ReMoP2 in P63/mmc by PBEsol+DMFT → theoretical band gap 0.00 eV
Co6BGa2 in P-62m, hexagonal, AFM stacking of FM (0001) layers by DFT-PBEsol → density of states within about 0.2 eV of the Fermi level 1.802 states/eV per atom, largest spin moment on one atom 0.000 μB, energy relative to the ferromagnetic start 66.37 meV per Co atom
YLuAl2O6 in P-3m1, trigonal, +2% strain along [1-100], no Poisson relaxation by PET-MAD-S 1.6 (machine-learned potential) → energy relative to the unstrained cell 3.796 meV/atom, uniaxial stress, positive in tension 5.205 GPa
NbIr2 in C2/m, monoclinic, at the lattice parameters of CrIr2 by DFT-r2SCAN → elastic Debye temperature 444.0 K
ZrPt7 in Fm-3m, cubic, uniaxial strain ∥ [111]: +3% by GFN1-xTB (tight binding) → volume 18.2 Å³ per atom
SrCuO2 in Cmmm by DFT-r2SCAN → density 5.378 g/cm³, mean distance to the nearest neighbour 2.056 Å, lattice constant a 7.370 Å, lattice constant b 9.639 Å, lattice constant c 3.184 Å, mean distance from the Cu site to its first shell of neighbours 1.930 Å; vs measured: SrCuO2 (Cmcm): density 5.32 g/cm³ (single crystal, X-ray density)
ordered Ge0.125Si0.875 in Cm, monoclinic, (010) biaxial strain, ε = +1.6% by GFN1-xTB (tight binding) → volume 22.8 Å³ per atom
Si2CGe in Pmc21, orthorhombic, (100) biaxial strain, ε = -1.5% by CHGNet 0.3.0 (machine-learned potential) (remark: doubtful: it relaxed to a cell whose proportions differ from the given one's by over 8%) → volume 14.7 Å³ per atom
Li3NbO4 in P2/c, monoclinic by PET-OMAD-S (machine-learned potential) → lowest optical phonon at the zone centre (negative if imaginary) 105.6 cm⁻¹
SnBr2 in Pnma by evGW0@PBEsol → theoretical band gap 3.57 eV; vs measured: band gap 3.4 eV (powder, 300 K, diffuse reflectance)
V5Te4 in I4/m, tetragonal, under 6 GPa by DFT-r2SCAN (remark: doubtful: the run may have ended in a false, metastable or unconverged electronic or spin state) → density of states within about 0.2 eV of the Fermi level 0.484 states/eV per atom, spin polarisation near the Fermi level -29.75 %, largest spin moment on one atom 0.293 μB
Fe3Ni2 in P4/mmm, tetragonal by DFT-HSE06 (remark: doubtful: it relaxed to a cell whose proportions differ from the given one's by over 8%) → formation energy -0.17 eV per atom